First-principles data

With DFT-HSE06, we obtain for rutile FeF2 in P42/mnm a calculated energy gap of 3.57 eV. Calculations on Fe4Co3Pt in P4/mmm (on the lattice of Fe4Co3Ni) with DFT-PBE yield a DOS near EF (about ±0.2 eV) of 0.933 states/eV per atom, a spin polarization ratio near the Fermi energy of -70.91 % and a largest single-site spin moment (m_max) of 2.694 μB. With r2SCAN+rVV10, we obtain for rhombohedral niobium diselenide (NbSe2) in R-3m, #166 a lowest optical phonon frequency at Γ (imaginary shown as negative) of 150.1 cm⁻¹. With MACE-MPA-0 (machine-learned potential), we obtain for hexagonal C2SiTi in P63mc, #186 a lowest optical phonon frequency at Γ (imaginary shown as negative) of 51.75 cm⁻¹. Calculations on tetragonal lead bismuth niobate (PbBi2Nb2O9) in I4/mmm, #139 (at 16 GPa) with PBE+D3(BJ) yield an a-axis length of 3.868 Å, a c of 22.77 Å, a calculated density of 9.310 g/cm3, a nearest-neighbor distance averaged over all atoms of 2.069 Å, a shortest Pb nearest-neighbour distance of 2.716 Å and a maximum distance from Pb to its first-shell neighbors of 2.735 Å. Experimentally, PbBi2Nb2O9 (I4/mmm) at ambient pressure has a = 3.887, c = 25.53 Å (diffraction). With DFT-PBEsol, we obtain for Ti3SiO8 in R-3 a calculated density of 4.634 g/cm3, a nearest-neighbor distance averaged over all atoms of 1.853 Å, an a-axis length of 6.632 Å, a c of 8.458 Å and an average distance from the Ti site to its 6 nearest neighbors of 1.991 Å. With DFT-r2SCAN, we obtain for orthorhombic GeSiTaTi in Pmmm, #47 a mean atomic volume of 15.7 Å³ per atom. With revPBE, we obtain for orthorhombic Ge2TiV in Pmm2, #25 (+0.75% shear strain between [001] and [010]) a DOS near EF (about ±0.2 eV) of 0.665 states/eV per atom and a mean magnitude of the group velocity on the Fermi surface of 3.937 10⁵ m/s. With DFT-PBEsol, we obtain for monoclinic O6PbSrZr2 in Cm, #8 (remark: doubtful: it includes the strain energy of another functional's geometry) an energy relative to the Amm2 phase of -3.12 meV per atom. With HSE06@PBE, we obtain for hexagonal GaInO6Y2 in P-6m2, #187 (at 3 GPa) a calculated minimum direct energy gap of 4.092 eV. Calculations on tetragonal CdGeTe4Tl2 in I-42m, #121 (+2% uniaxial strain along [001]) with DFT-PBEsol (remark: doubtful) yield a lowest optical phonon frequency at Γ (imaginary shown as negative) of -45.68 cm⁻¹. Calculations on zinc-blende CdS in F-43m with DFT-PBE (remark: doubtful: it includes the strain energy of another functional's geometry) yield a ΔE relative to the WZ phase of 0.29 meV per atom. Calculations on Ge3C5 in Cm with optB88-vdW yield a mean atomic volume of 13.2 Å³ per atom. With DFT-r2SCAN, we obtain for a two-dimensional (2D) nanosheet of gold(I) bromide (AuBr) an average in-plane Young's modulus Y2D of 12.54 N/m. With MACE-MPA-0 (machine-learned potential), we obtain for FeNi2B3 in C2/m (remark: without LO-TO splitting) a maximum zone-center phonon frequency (no LO-TO splitting) of 700 cm⁻¹. With DFT-PBE, we obtain for orthorhombic Al2BaHfO6 in Imm2, #44 a hole effective mass (harmonic mean over directions) of 1.191 m0.